* MoSi7C8 (R3m), at 2 GPa: PET-OMAD-S (machine-learned potential) V/N 11 Å³/atom
* tetragonal Na₂PtH₄ (No. 139), -1.5% (100) biaxial strain: DFT-PBEsol unit-cell edge length c 6.547 Å, density 4.654 g/cc, mean distance to the closest neighbouring atom 1.879 Å, shortest Pt–neighbor distance in the first coordination shell 1.649 Å, d_max from Pt to its first coordination shell 1.649 Å, strain perpendicular to the (100) plane 0.725 % [expt.: unstrained Na2PtH4 (I4/mmm): a = 5.274, c = 6.788 Å (powder diffraction)]
* trigonal ordered Sn₀.₂Si₀.₈C (No. 156): DFT-PBEsol average electron effective mass 0.34 m0
* monoclinic Sc₄InAl₂GaN₈ (No. 10), uniaxial strain ∥ [010]: +2%: HSE03 calculated energy band gap 1.8 eV